B2 RhAl (Pm-3m) was studied in DFT-LDA, where its density equals 8.399 g/cm³, its mean distance to the nearest neighbour equals 2.555 Å, its lattice constant a equals 2.950 Å and its mean distance from the Rh site to its 8 nearest neighbours equals 2.555 Å. Experimentally, it has a density of 8.1 g/cm³ (X-ray) and a = 2.981 Å (B2).
Pb4SSe3 (I4/mmm) ([001] axis strained uniaxially by +0.75%) was studied in GFN1-xTB (tight binding), where its energy relative to the unstrained cell equals 1.281 meV/atom and its uniaxial stress, positive in tension equals 2.128 GPa.
Within vdW-DF-cx, WMoSe3Te (P3m1) is found to have a volume of 21.5 Å³ per atom.
LaYScAlO6 (R3) ((10-10) in-plane biaxial strain of +1.6%) was studied in PET-MAD-S 1.6 (machine-learned potential), where its volume equals 12.0 Å³ per atom.
Within DFT (PBE), BaZrFe4P4 (C2/m) ((100) in-plane biaxial strain of -0.8%) is found to have a lattice constant a of 10.88 Å, a lattice constant b of 3.816 Å, a lattice constant c of 7.723 Å, a density of 6.354 g/cm³, a mean distance to the nearest neighbour of 2.344 Å and a shortest distance from Zr to its first shell of neighbours of 2.986 Å.
Within MACE-MPA-0 (machine-learned potential), CoPd (P-6m2) ([0001] axis strained uniaxially by -0.75%) is found to have a lowest optical phonon at the zone centre (negative if imaginary) of 128.6 cm⁻¹.
InAlPSb (R3m) was studied in DFT (PBEsol), where its shear modulus (Hill average) equals 29.66 GPa, its Young's modulus (Hill average) equals 76.18 GPa, its elastic constant C11 equals 104.8 GPa, its elastic constant C12 equals 38.52 GPa, its elastic constant C13 equals 32.59 GPa and its elastic constant C33 equals 112.7 GPa.
Within DFT-LDA, ScGe2SbS5 (P3m1) (remark: doubtful) is found to have a mean electron mass of 0.73 electron masses.
Te5Se7 (P1) ((001) in-plane biaxial strain of -2%) was studied in DFT (PBEsol), where its volume equals 26.9 Å³ per atom.
Within DFT (PBEsol), TiGeO4 (F-43m) is found to have a volume of 22.6 Å³ per atom.
Within HSE06 hybrid DFT, MnSbTe3 (C2/m) is found to have a net moment of 0.00 μB per atom.
Within DFT (PBE), Pb3Si5 (Pmm2) ([100] axis strained uniaxially by -1%) is found to have a density of states within about 0.2 eV of the Fermi level of 0.236 states/eV per atom.
Within r2SCAN meta-GGA, RbAu3Se2 (P-3m1) is found to have an elastic constant C33 of 16.01 GPa, an elastic constant C44 of 10.18 GPa, a Poisson's ratio (Hill average) of 0.324, a longitudinal speed of sound in a polycrystal of 1.709 km/s, a transverse speed of sound in a polycrystal of 0.873 km/s and an elastic Debye temperature of 93.90 K.
Within WC, BiAlO3 (P4mm) is found to have a volume of 11.7 Å³ per atom.
Ga2NP (P3m1) was studied in PBE+D3(BJ), where its density of states within about 0.2 eV of the Fermi level equals 0.218 states/eV per atom.
sillimanite (Al2SiO5) ((100) in-plane biaxial strain of +3%, no out-of-plane cell relaxation) was studied in DFT (PBEsol), where its mean electron mass equals 0.40 electron masses.
Within DFT (PBEsol), TaNbB2 (Amm2) (uniaxially strained by +3% along [100], zero transverse strain) is found to have a density of states within about 0.2 eV of the Fermi level of 0.219 states/eV per atom, an energy relative to the unstrained cell of 16.16 meV/atom and a uniaxial stress, positive in tension of 15.56 GPa.
Within PBE+D3(BJ), SnSb2O4 (R-3m) (P = 1 GPa) is found to have a density of states at the Fermi level of 0.175 states/eV per atom.
TiO2 (titania) (P6222) was studied in GFN1-xTB (tight binding) (remark: doubtful), where its hole mass (harmonic mean over directions) equals 2.647 m_e. Experiment gives TiO2 (anatase, I41/amd) a hole mass of 0.8 m_e (298 K).
TiZrO4 (Cmmm) was studied in GW (G0W0 from LDA), where its computed smallest direct gap equals 3.827 eV. In the lab, TiZrO4 (alloy, Pbcn) shows a band gap of 3.65 eV (diffuse reflectance at room temperature).
CuBiSeCl2 (Cmcm) was studied in r²SCAN+D3(BJ), where its lattice constant a equals 4.101 Å, its lattice constant b equals 12.71 Å, its lattice constant c equals 8.683 Å, its density equals 6.200 g/cm³, its mean distance to the nearest neighbour equals 2.612 Å and its shortest distance from Cl to its first shell of neighbours equals 2.811 Å.
Within DFT (PBE), Sc4AlN5 (I4/mmm) is found to have a lattice constant a of 3.154 Å, a lattice constant c of 22.08 Å, a density of 4.186 g/cm³, a mean distance to the nearest neighbour of 2.149 Å, a shortest distance from N to its first shell of neighbours of 2.075 Å and a longest distance from N to its first shell of neighbours of 2.309 Å.
MgMn6Sn6 (P6/mmm) was studied in r2SCAN meta-GGA, where its density of states within about 0.4 eV of the Fermi level equals 0.536 states/eV per atom, its spin polarisation near the Fermi level equals -14.45 % and its largest spin moment on one atom equals 2.968 μB. Experiment gives it an ordered moment of 2.32 μB (powder, for Mn, 2 K, neutron diffraction).
Sr6Ru2ZnO12 (C2/m) (at 6 GPa) was studied in DFT (PBE), where its volume equals 13.4 Å³ per atom.